DFT results

According to DFT-r2SCAN, FeNbTi3 (space group No. 12) (8 GPa) has a density of states N(E) averaged over approximately EF ± 0.2 eV of 0.908 states/eV per atom.
At the PET-OMat-S (machine-learned potential) level, Al3Au5 (space group No. 65) (remark: doubtful: it relaxed to a cell whose proportions differ from the given one's by over 8%) shows a mean atomic volume of 16.9 Å³ per atom.
According to DFT-r2SCAN, AuAgNi6 (space group No. 123) (treated as non-magnetic) has a mean atomic volume of 12.1 Å³ per atom.
According to BLYP+D3(BJ), Bi3Sr4Li4Sb (space group No. 107) (+1.5% [100] uniaxial strain, lateral dimensions fixed) has a computed minimum vertical band gap of 0.942 eV.
At the DFT-HSE06 level, Au7W (space group No. 139) shows a density of states N(E) averaged over approximately EF ± 0.2 eV of 0.299 states/eV per atom.
At the optB88-vdW level, Hf2SnSe6 (space group P-31m) shows a formation energy of -1.03 eV atom⁻¹.
According to DFT-HSE06, CsAsCl6 (space group No. 216) (at the lattice parameters of CsVCl6) has a mean nearest-neighbour (NN) spacing of 2.435 Å and an average As-site bond length (6 nearest neighbors) of 2.253 Å.
At the PBE0 level, Al4GaN2P3 (space group No. 119) shows a computed energy band gap of 1.27 eV.
At the DFT-r2SCAN level, ReTa4 (space group No. 87) (10 GPa) shows an a-axis length of 7.257 Å, a lattice constant c of 3.158 Å, a ρ_calc of 18.17 g/cm³, a mean nearest-neighbour (NN) spacing of 2.734 Å, a d_min(Ta–first shell) of 2.734 Å and a longest center-to-vertex distance in the Ta coordination polyhedron of 3.311 Å.
At the DFT-r2SCAN level, Al2B3As3Sb2 (space group Imm2) (+3% uniaxial strain along [010]) shows an a-axis length of 3.683 Å, a lattice parameter b of 3.871 Å, a lattice constant c of 27.33 Å, a ρ_calc of 4.727 g/cm³, a mean nearest-neighbour (NN) spacing of 2.253 Å and a d_min(Al–first shell) of 2.426 Å.
According to HSE06+D3, C6H8O5 (space group No. 13) (2 GPa) has an a-axis length of 13.09 Å, a lattice parameter b of 3.423 Å, a lattice constant c of 16.48 Å, a ρ_calc of 1.844 g/cm³, a mean nearest-neighbour (NN) spacing of 1.088 Å and a d_min(C–first shell) of 1.078 Å. Experimentally, C6H8O5 (P2/c) has a = 13.487 Å (single crystal, 203 K, single-crystal X-ray diffraction, on the paper's own axes).
At the DFT-PBEsol level, MoCs2Br5I (space group No. 107) (at the lattice parameters of Rb2MoBr5I) shows a net magnetic moment μ of 0.22 μB/atom.
At the r²SCAN+D3(BJ) level, WHfS2Te2 (space group P-3m1) (-0.5% biaxial strain in the (0001) plane) shows a computed energy band gap of 0.00 eV.
According to DFT-PBEsol, AgAl (space group Cmcm) has a density of states N(E) averaged over approximately EF ± 0.2 eV of 0.269 states/eV per atom and a Fermi velocity averaged over the Fermi surface of 10.93 10⁵ m/s.
According to DFT-PBEsol, URh2Ge2 (space group I4/mmm) (+2.4% uniaxial strain along [100], other dimensions held) has a density of states N(E) averaged over approximately EF ± 0.4 eV of 1.637 states/eV per atom, a highest spin moment of any atom of 2.026 μB, a strain energy of 5.945 meV/atom and a uniaxial stress (+ tensile, − compressive) of 4.612 GPa.
According to Tersoff (force field), 87R-SiC (+2.4% biaxial strain parallel to (0001)) has a strain energy of 20.96 meV/atom and an average in-plane stress (σxx + σyy)/2 (tensile > 0) of 12.93 GPa.